Simulation summary

1. ordered Sn0.5Si0.5O2 [Cmmm], lattice fixed to that of SnGeO4: DFT-LDA calculated energy gap 1.50 eV
2. cubic CdF2: GW (G₀W₀@PBE) calculated energy gap 5.40 eV [experimental value: band gap = 8.0 eV (approximate)]
3. FeLaO3 [R-3c], R3c starting geometry: revPBE calculated energy gap 0.00 eV
4. ordered Ge0.5Sn0.5O2 [P63]: GGA-PBEsol calculated energy gap 2.47 eV
5. YSc2InN4 [R-3m], +2% biaxial strain in the (10-10) plane: GGA-PBEsol calculated energy gap 0.52 eV
6. TiSO5 [Pnma], uniaxial strain ε = +2% along [010]: PBEsol0 calculated energy gap 4.37 eV
7. ScB3N4 [Imm2], pressure: 3 GPa: r²SCAN+SOC calculated energy gap 0.00 eV
8. fluorite-type SnO2: LDA+SOC (remark: doubtful: the gap is so narrow that the bands may be crossed or inverted) calculated energy gap 0.04 eV [experimental value: SnO2 (P42/mnm): band gap = 3.5 eV (n-type electrode)]
9. NbTaZrN3 [C2]: DFT-LDA calculated energy gap 0.00 eV
10. NbOI2 [C2], uniaxial strain ε = -2% along [001]: PBE0@PBE calculated energy gap 2.28 eV [experimental value: NbOI2 (C2): optical gap = 1.74 eV (nanostructure, 100 nm, optical absorption)]
11. hexagonal ZnTe [P63mc]: PBE+SOC calculated energy gap 1.11 eV [experimental value: ZnTe (P63mc): band gap = 2.3 eV (nanostructure, micro-photoluminescence of single nanowires at room temperature)]
12. Nb4AlTe8 [F-43m], -1.5% biaxial strain in the (111) plane: optB88-vdW calculated energy gap 0.00 eV
13. ErS [F-43m], biaxial ε_∥ = -0.75%, (001) plane: GGA-PBE calculated energy gap 0.00 eV
14. Zn3CdS2Se2 [R3m]: GGA-PBEsol calculated energy gap 1.21 eV
15. wurtzite ZnO, biaxial ε_∥ = +3%, (0001) plane: GW (G₀W₀@PBE) calculated energy gap 2.03 eV [experimental value: unstrained ZnO (wurtzite, P63mc): band gap = 3.37 eV (bulk)]
16. Na2ZnBr4 [Pnma], -0.75% biaxial strain in the (001) plane: HSE06@PBE calculated energy gap 5.01 eV
17. Ir2GeSi2 [I4/mmm], biaxial ε_∥ = +2.25%, (001) plane: GGA-PBEsol calculated energy gap 0.00 eV
18. ZnPbS2 [P3m1], lattice fixed to that of HgZnS2: revPBE calculated energy gap 0.69 eV
19. CoSi2 [Cmce], on the lattice of CoGe2: GGA-PBE calculated energy gap 0.00 eV
20. SnSi3Ge4 [P-4m2]: HSE06@PBE calculated energy gap 0.81 eV
21. GaLaBaO4 [I4mm], uniaxial strain ε = -1.5% along [001]: GGA-PBE calculated energy gap 3.07 eV
22. ZrTiN2 [R-3m], -1.6% biaxial strain in the (0001) plane: GGA-PBE calculated energy gap 0.00 eV
23. In2Na2S3 [C2/m], biaxial ε_∥ = +0.8%, (010) plane: RPBE calculated energy gap 1.54 eV
24. Mo4O5 [I4/m]: GGA-PBE calculated energy gap 0.00 eV
25. ordered Sn0.125Si0.875C [P3m1], biaxial ε_∥ = +2.4%, (0001) plane: HSEsol calculated energy gap 1.86 eV
26. SnVS2Se2 [P3m1], biaxial ε_∥ = +1.5%, (0001) plane: DFT-LDA calculated energy gap 0.00 eV
27. VSi [Cmmm]: r²SCAN calculated energy gap 0.00 eV
28. VHfS4 [I-4m2], pressure: 5 GPa: DFT-LDA calculated energy gap 0.00 eV
29. CsBr2F [P4/mmm]: GW (G₀W₀@PBE) calculated energy gap 4.19 eV
30. SnHfTe4, nanosheet: HSE03 calculated energy gap 0.00 eV
31. ZnCdIn4Se8 [C2]: HSE06@PBE calculated energy gap 1.63 eV
32. Cd2Tl2Cl3I3 [P-4m2]: HSE calculated energy gap 1.53 eV